formula  space group  system  experiment  functional  remark  result
white tin (elemental tin)  -  (110)-oriented surface, 4.2-Å-thick slab  -  DFT-LDA  doubtful  density of states within about 0.2 eV of the Fermi level 0.666 states/eV per atom
h-magnesium monoxide(10-10)  -  15.1-Å-thick slab  bulk MgO (NaCl type, Fm-3m): band gap 8.0 eV  HSE06@PBE  -  calculated smallest direct gap 4.684 eV
hexagonal BaFe2Al9  P6/mmm, hexagonal  cobalt-for-iron substitution (CoFe), on 1 of 4 sublattice sites  -  GGA-PBE  -  lattice constant a 7.984 Å; lattice constant c 3.945 Å; mean distance from the doped site to its 9 nearest neighbours 2.474 Å; change in volume per atom -0.306 %
monoclinic Si3GeO8  C2, monoclinic  -  -  GGA-PBE  -  lattice constant a 7.206 Å; lattice constant b 7.203 Å; lattice constant c 7.106 Å
trigonal magnesium silicon nitride (MgSiN2)  P3m1, trigonal  -  -  PET-OMAD-S (machine-learned potential)  -  volume 10.9 Å³ per atom
TiMoN2  -  (10-10) film, about 7 Å thick, with C for the outermost N  -  r²SCAN  -  density of states within about 0.2 eV of the Fermi level 0.454 states/eV per atom
orthorhombic caesium peroxide (CsO)  Immm, orthorhombic  nitrogen-for-oxygen substitution (NO), on 1 of 16 sublattice sites  -  RPBE+D3  -  net spin moment of the cell 1 μB; largest spin moment on one atom 0.437 μB
Au2Al  -  film with its surfaces parallel to the (110) planes, approximately 9 Å thick  -  SCAN  doubtful  density of states within about 0.2 eV of the Fermi level 0.234 states/eV per atom
tetragonal Cu2IBr  P-4m2, tetragonal  -  -  GGA-PBEsol  -  highest zone-centre vibration of the computed cell 167.2 cm⁻¹; energy of mixing from CuI and CuBr in the F-43m structure 7.529 meV/atom
hexagonal bismuth tellurium chloride (BiTeCl)  P63mc, hexagonal  -  -  DFT-LDA  -  hole mass (harmonic mean over directions) 0.587 m_e
trigonal InGa3Al2N6  P3m1, trigonal  sulfur-for-nitrogen substitution (SN) (site 5 of 6), on 1 of 18 sublattice sites  -  MACE-MPA-0 (machine-learned potential)  -  substitution energy 1.52 eV
CsCl-type nickel monoaluminide  -  neutral nickel-site vacancy (VNi), simulation box of 32 atoms  -  GGA-PBE  -  density of states within about 0.4 eV of the Fermi level 0.427 states/eV per atom
cubic KIn3(110)  Fm-3m, cubic  8.0-Å-thick slab  -  GGA-PBE  -  work function 2.90 eV
trigonal In3GaAl2As6  P3m1, trigonal  neutral gallium-on-arsenic antisite defect (GaAs) (site 2 of 6), simulation box of 36 atoms  -  GGA-PBEsol  doubtful  net spin moment of the cell 0.222 μB; largest spin moment on one atom 0.021 μB
monoclinic Ta3NbN4O4  Cm, monoclinic  carbon-for-nitrogen substitution (CN) (next to 1 Nb and 1 Ta), 25% C-doped  -  r²SCAN  -  net spin moment of the cell 1 μB; largest spin moment on one atom 0.369 μB
rhombohedral In2CS(11-20)  R3m, rhombohedral  5.7-Å-thick slab  -  GGA-PBEsol  -  calculated smallest direct gap 0.453 eV
trigonal Sn2S3Te  P3m1, trigonal  neutral sulfur-site vacancy (VS) (site 2 of 3), simulation box of 24 atoms  -  PBE+D3(BJ)  -  mean outward shift of the defect site's first shell of neighbours 0.025 Å; largest shift of a host atom 0.647 Å
Sr2SnBiP2  P4mm  -  -  GGA-PBE  -  lowest optical phonon at the zone centre (negative if imaginary) 25.50 cm⁻¹
trigonal Pd5NiTe6  P-3m1, trigonal  bismuth-for-tellurium substitution (BiTe) (site 2 of 3), 16.7% Bi-doped  -  DFT-LDA  -  density of states within about 0.4 eV of the Fermi level 0.560 states/eV per atom
trigonal MgZnTe2(11-20)  P3m1, trigonal  4.4-Å-thick slab  -  GGA-PBEsol  -  electron affinity 3.02 eV
rhombohedral Li2IrReO6  R-3, rhombohedral  -  -  GGA-PBEsol  -  calculated gap between filled and empty levels 0.148 eV
orthorhombic In2GaAlAs4  Pmm2, orthorhombic  -  -  HSE03  -  calculated band gap 1.12 eV
monoclinic GaAl5P6  Cm, monoclinic  neutral aluminum-site vacancy (VAl) (site 1 of 5), simulation box of 36 atoms  -  GGA-PBE  doubtful: the moment doesn't fit the electron count, so bands are partly filled on this k-mesh  net spin moment of the cell 1.222 μB; largest spin moment on one atom 0.257 μB
Sc4SSe3Te2  -  Br substituting for Te in a sheet, 1 in 4  -  r²SCAN  doubtful  work function 5.26 eV
B2 ruthenium monoaluminide(110)  Pm-3m, cubic  10.5-Å-thick slab  -  GGA-PBE  -  work function 4.89 eV
cubic aluminum monophosphide  -  arsenic-for-phosphorus substitution (AsP), on 1 of 16 sublattice sites  -  r²SCAN  doubtful: it includes the strain energy of another functional's geometry  substitution energy 0.28 eV
monoclinic SiGe5N8  Pm, monoclinic  neutral nitrogen-site vacancy (VN) (site 1 of 8), simulation box of 28 atoms  -  GGA-PBEsol  doubtful  net spin moment of the cell 0.445 μB; largest spin moment on one atom 0.065 μB
C54-titanium disilicide  -  -  volume 14.14 Å³/atom (diffraction)  r²SCAN  -  volume 14.0 Å³ per atom
rhombohedral AuCu3OS(11-20)  R3m, rhombohedral  13.1-Å-thick slab  -  GGA-PBE  -  mean distance to the nearest neighbour 1.984 Å; distance between the film's outermost nuclei 10.75 Å; shortest distance between two atoms 1.875 Å
Ga2SeS  -  ultrathin sheet  -  GGA-PBE  -  electron affinity 4.00 eV
C15 CaAl2  -  neutral aluminum-on-calcium antisite defect (AlCa), simulation box of 24 atoms  -  GGA-PBE  -  density of states within about 0.4 eV of the Fermi level 0.508 states/eV per atom
Fe2CoNi5  Pmmm  -  -  GGA-PBEsol  -  density of states within about 0.4 eV of the Fermi level 0.792 states/eV per atom; spin polarisation near the Fermi level -51.38 %; largest spin moment on one atom 2.768 μB